Computed values

niobium tungsten silicide (NbWSi) (P-62m, no. 189), at the lattice parameters of NbMnSi by DFT-LDA → computed energy gap 0.0 eV
lithium ruthenium nitride (LiRuN) (P63mc, no. 186), (0001) biaxial strain, ε = +2.4% by GGA-PBE → computed energy gap 0.3 eV
lithium bismuth oxide (LiBiO3) (R-3c, no. 167), pressure: 7.5 GPa by revTPSS → computed energy gap 0.9 eV; vs measured: LiBiO3 (Pccn) at ambient pressure: band gap 1.63 eV
Ga4SbP3 (P-43m, no. 215) by GW (G0W0@PBE) → computed energy gap 0.9 eV
BiSbTe3 (Immm, no. 71) by DFT-LDA → computed energy gap 0.0 eV
spinel LiTi2O4 by GGA-PBEsol → computed energy gap 0.0 eV
zinc blende BP by GW (G0W0@PBE) → computed energy gap 1.9 eV; vs measured: band gap 2.0 eV (300 K)
cadmium zinc oxide (CdZnO2) (P3m1, no. 156), at the lattice parameters of MgZnO2 by r2SCAN+rVV10 → computed energy gap 0.4 eV
potassium rubidium hydride (KRbH2) (P4/mmm, no. 123) by GW (G0W0@PBE) → computed energy gap 4.5 eV
CuGaAsCl (I212121, no. 24), -2.4% biaxial (100) strain at constant perpendicular cell length by HSE06 hybrid DFT → computed energy gap 1.3 eV
alpha-BiB3O6 (C2), +2.25% biaxial strain in the (100) plane by GW (G0W0@PBE) → computed energy gap 5.8 eV; vs measured: unstrained BiB3O6 (C2): band gap 4.55 eV (single crystal)
AgSbO2 (P4mm, no. 99) by PBE0@PBE (remark: doubtful: the step to a band edge, which was taken from another method's bands, may not hold here) → computed energy gap 2.3 eV
Nb4CN3 (Cmmm, no. 65) by BLYP → computed energy gap 0.0 eV
Ge2SeTe (Pmn21, no. 31) by HSE06 hybrid DFT → computed energy gap 0.8 eV
cubic perovskite LaGaO3, pressure: 4 GPa by GGA-PBEsol → computed energy gap 3.3 eV; vs measured: LaGaO3 (Pnma) at ambient pressure: band gap 4.4 eV
tungsten molybdenum selenide (WMoSe4) (P-6m2, no. 187), (0001) biaxial strain, ε = -0.75% by HSE06@PBE → computed energy gap 1.2 eV; vs measured: Mo0.5W0.5Se2 (monolayer, P63/mmc): optical gap 1.57 eV (monolayer, 300 K, photoluminescence)
manganese telluride (MnTe) (P63/mmc, no. 194), +2% biaxial (0001) strain at constant perpendicular cell length by GGA-PBEsol → computed energy gap 0.0 eV; vs measured: MnTe (P63/mmc): band gap 1.3 eV (roughly, an indirect gap, at liquid-helium temperature, on a bulk sample)
Mo2SSe3 (P3m1), +1.5% biaxial strain in the (0001) plane by GW (G0W0@PBE) → computed energy gap 0.9 eV
yttrium hafnium titanium oxide (Y2HfTiO7) (Cm, no. 8), (010) biaxial strain, ε = -2% by GW (G0W0@PBE) → computed energy gap 6.0 eV
zirconium platinum nickel silicide (ZrPt2NiSi4) (Pm, no. 6), +1.2% uniaxial strain parallel to [001] by GGA-PBEsol → computed energy gap 0.0 eV
cadmium tin oxide (CdSnO2) (P4mm, no. 99) by SCAN → computed energy gap 0.7 eV
Te (Pm-3m, no. 221), (110) biaxial strain, ε = -0.75% by GGA-PBE → computed energy gap 0.0 eV; vs measured: unstrained Te (P3121): band gap 0.33 eV (298 K)
gallium aluminum phosphide (Ga3AlP4) (Cm, no. 8), (010) biaxial strain, ε = +1% by r2SCAN meta-GGA → computed energy gap 1.8 eV
gallium aluminum antimonide (Ga4AlSb5) (I-4, no. 82) by PBE0@PBE → computed energy gap 1.5 eV; vs measured: Al0.2Ga0.8Sb (alloy, F-43m): band gap 0.94 eV (300 K, cast ingot, p-type 8.6e17 to 2.8e18 cm-3, optical)